DFT results

We ran G0W0@r2SCAN on monoclinic Si₂OCl₂ (C2/m) (start: r²SCAN) and found that its lowest direct r2SCAN+G0W0 bandgap is 2.77 eV and its Eg,dir − Eg (G0W0 on r2SCAN) is 0.00 eV.

When trigonal RbTaO₄H₂ (P31m) is calculated with G0W0@r2SCAN, the lowest direct r2SCAN+G0W0 bandgap is 6.16 eV and the Eg,dir − Eg (G0W0 on r2SCAN) is 0.54 eV.

We ran G0W0@r2SCAN on rhombohedral WZnN₂ (R3m) (start: r²SCAN) and found that its lowest direct r2SCAN+G0W0 bandgap is 2.31 eV.

When tetragonal AlAgSe₂ (P-4m2) (start: r²SCAN) is calculated with G0W0@r2SCAN, the lowest direct r2SCAN+G0W0 bandgap is 2.18 eV and the Eg,dir − Eg (G0W0 on r2SCAN) is 0.00 eV. As measured, AlAgSe2 (I-42d) has a band gap of 2.5 eV.

We ran G0W0@r2SCAN on triclinic ReSeS (P-1) (start: r²SCAN) and found that its lowest direct r2SCAN+G0W0 bandgap is 1.62 eV and its Eg,dir − Eg (G0W0 on r2SCAN) is 0.00 eV. When ReSeS (alloy, P-1) is measured, the optical gap is 1.39 eV (exciton peak in optical absorption).

When tetragonal ZrBa₂S₄ (I4/mmm) (start: r²SCAN) is calculated with G0W0@r2SCAN, the lowest direct r2SCAN+G0W0 bandgap is 2.03 eV and the Eg,dir − Eg (G0W0 on r2SCAN) is 0.24 eV.

When triclinic Al₂Hg₃S₂Br₄ (P-1) (start: r²SCAN) is calculated with G0W0@r2SCAN, the lowest direct r2SCAN+G0W0 bandgap is 3.62 eV and the Eg,dir − Eg (G0W0 on r2SCAN) is 0.00 eV.

When monoclinic ZrHfSr₂O₆ (P2₁/c) is calculated with G0W0@r2SCAN, the lowest direct r2SCAN+G0W0 bandgap is 6.23 eV and the Eg,dir − Eg (G0W0 on r2SCAN) is 0.03 eV.

We ran G0W0@r2SCAN on Ba3Ti3O6(BO3)2 (P31m) (start: r²SCAN) and found that its lowest direct r2SCAN+G0W0 bandgap is 5.20 eV and its Eg,dir − Eg (G0W0 on r2SCAN) is 0.54 eV.

We ran G0W0@r2SCAN on orthorhombic WKO₂N (Pbcm) (start: r²SCAN) and found that its lowest direct r2SCAN+G0W0 bandgap is 4.38 eV and its Eg,dir − Eg (G0W0 on r2SCAN) is 0.00 eV.

We ran G0W0@r2SCAN on tetragonal Ga₃Rb (I-4m2) (start: r²SCAN) and found that its lowest direct r2SCAN+G0W0 bandgap is 0.73 eV and its Eg,dir − Eg (G0W0 on r2SCAN) is 0.20 eV.

We ran G0W0@r2SCAN on wurtzite ZnTe (P6₃mc) (start: r²SCAN) and found that its lowest direct r2SCAN+G0W0 bandgap is 2.63 eV and its Eg,dir − Eg (G0W0 on r2SCAN) is 0.00 eV. When ZnTe (P63mc) is measured, the band gap is 2.3 eV (nanostructure, micro-photoluminescence of single nanowires at room temperature).

We ran G0W0@r2SCAN on cubic Mg₃AsCl₃ (Pm-3m) (start: r²SCAN) and found that its lowest direct r2SCAN+G0W0 bandgap is 4.28 eV and its Eg,dir − Eg (G0W0 on r2SCAN) is 0.02 eV.

When BaCN2 (I4/mcm) (start: r²SCAN) is calculated with G0W0@r2SCAN, the lowest direct r2SCAN+G0W0 bandgap is 4.92 eV and the Eg,dir − Eg (G0W0 on r2SCAN) is 0.26 eV.

We ran G0W0@r2SCAN on α-K₂Te₂ (start: r²SCAN) and found that its lowest direct r2SCAN+G0W0 bandgap is 2.71 eV and its Eg,dir − Eg (G0W0 on r2SCAN) is 0.71 eV.

We ran G0W0@r2SCAN on orthorhombic SbSeI (Pnma) and found that its lowest direct r2SCAN+G0W0 bandgap is 2.22 eV and its Eg,dir − Eg (G0W0 on r2SCAN) is 0.05 eV.